DFT results

| formula | space group | system | functional | remark | formation energy per atom [eV/atom] | measured |
|---|---|---|---|---|---|---|
| H3AlO3 | P212121 | - | LAK | doubtful: it includes the strain energy of another functional's geometry | -1.9 | H3AlO3 (phase not stated): formation enthalpy = -304.9 kcal/mol (291 K, precipitated) |
| Sn5STe4 | No. 139 | - | PET-OMat-S (machine-learned potential) | - | -0.3 | - |
| CaHgCl3 | R3c | - | r2SCAN | - | -1.7 | - |
| SnGeCO | P3m1 | - | PBE | doubtful: it includes the strain energy of another functional's geometry | 0.2 | - |
| ZrSiC2 | P3m1 | - | PET-OMat-S (machine-learned potential) | - | 0.0 | - |
| KLaHf2O6 | No. 123 | - | PBE | - | -3.2 | - |
| Hf6CN3 | Pm | - | PBEsol | - | -1.5 | - |
| InAlS3 | No. 148 | - | WC | - | -0.9 | - |
| Pb4C3Ge | No. 156 | - | r2SCAN | doubtful: it includes the strain energy of another functional's geometry | 1.2 | - |
| Hg2Be2S3Se | No. 156 | - | r2SCAN | - | -0.5 | - |
| TbMn6Ge6 | No. 191 | - | PBE | - | -0.3 | - |
| 2H-ZnS | - | started as wurtzite | rVV10 | doubtful: it includes the strain energy of another functional's geometry | -0.9 | ZnS (phase not stated): formation enthalpy = -205.6 kJ/mol (298 K) |
| KCaSnNbO6 | No. 216 | - | PBEsol | - | -2.4 | - |
| Sn5CdO6 | No. 8 | - | PBE | doubtful: it includes the strain energy of another functional's geometry | -1.0 | - |
| HfZrCN | No. 160 | - | PET-OMAD-S (machine-learned potential) | - | -1.5 | - |
| DyVSb3 | No. 57 | - | PBE | - | -0.5 | - |
| AgInTe2 | No. 123 | - | PBEsol | - | -0.1 | AgInTe2 (I-42d): formation enthalpy = -115 kJ/mol (at 298 K, by electromotive force measurements) |
| Hf2SnC MAX phase | - | - | PBE | - | -0.8 | - |
| MoN | P-62m | - | PW91 | - | -0.5 | MoN (phase not stated): formation enthalpy = -70 kJ/mol |
| Sb2Sr2ZnFe2O8 | I4/mmm | - | optB88-vdW | doubtful: it includes the strain energy of another functional's geometry | -1.8 | - |
| GaAlS3 | R-3 | - | LDA | - | -1.1 | - |
| Ca2PbSnO6 | No. 123 | - | PBE | - | -1.7 | - |
| GeInSbSe4 | No. 160 | - | vdW-DF-C09 | - | -0.2 | - |
| Hg3S2Se | No. 156 | - | MACE-MPA-0+D3(BJ) (machine-learned potential) | - | -0.2 | - |